DFT results

At the hybrid DFT (HSE06) level, ScAlN2 in P4/mmm (at 1.5 GPa) shows a calculated smallest valence-to-conduction band gap at the same k-point of 1.807 eV.

At the rSCAN level, InTe in Fm-3m shows a calculated E<sub>g</sub> of 0.0 eV. When InTe (tetragonal TlSe-type, I4/mcm) is measured, the band gap is 0.4 eV (77 K, scanning tunnelling spectroscopy).